DFT results

- Sc2GaAl2N5 (I-4m2): PET-OMAD-S+D3(BJ) (machine-learned potential) volume 11.8 Å3/atom
- CaTiN2 (P4/nmm): DFT (r2SCAN) volume 13.4 Å3/atom; vs experiment: CaTiN2 (Pmmn): volume 13.41 Å³/atom (293 K, diffraction)